At the DFT-r2SCAN level, monoclinic BaAuSb2 in P2_1/m shows a ρ of 7.59 g/cc, an energy above the lowest-energy combination of other phases of 115 meV atom⁻¹, a crystal binding energy relative to isolated atoms of 3.33 eV/atom and an electronic DOS g(E_F) of 0.32 per eV per atom.

At the HSEsol level, cubic potassium tin trichloride shows a computed energy band gap of 1.01 eV.

According to DFT-PBE, EuSO4 in Cmcm has a cell volume per atom of 16.3 Å3/atom.

At the DFT-r2SCAN level, KDy2NiO5 in C2/m shows an enthalpy of formation of -2.74 eV/atom.

According to DFT-PBEsol, La2AlGe2 in Immm has a cell volume per atom of 23.7 Å3/atom.

At the DFT-r2SCAN level, tetragonal BaCrO2 in P4/mmm shows a ρ of 5.94 g/cc, an energy above the lowest-energy combination of other phases of 67 meV atom⁻¹ and a crystal binding energy relative to isolated atoms of 5.20 eV/atom.

At the HSEsol level, olivine-type Mg2GeSe4 shows a net spin moment of 0.00 μ_B/atom.

According to DFT-r2SCAN, tetragonal CrB4 (chromium tetraboride) in P4_2/mnm has a bulk elastic modulus of 294 GPa. When CrB4 (Pnnm) is measured, the bulk modulus is 232 GPa.